When a neutral vacancy on the K sublattice (VK) (9-fold site) in orthorhombic K$_{7}$NbAs$_{4}$ (Pmn2$_{1}$) (24-atom supercell) is calculated with DD-RSH-CAM (remark: doubtful: the k-mesh, or the interpolation on it, may be too coarse), the calculated width of the largest electronic gap close to E$_{F}$ is 1.197 eV. In experiments on undoped K7NbAs4 (Pmn21), the band gap is 1.8 eV.

When rubidium substituting for potassium (site 2 of 3) in K₃WO₃F₃ (R3, no. 146) (1 in 12) is calculated with DFT-HSE06, the calculated width of the largest electronic gap close to E$_{F}$ is 6.121 eV and the calculated energy gap between occupied and unoccupied states is 6.121 eV. As measured, undoped K3WO3F3 (monoclinic, Cm) has a band gap of 4.3 eV (298 K, minimum energy of interband transitions).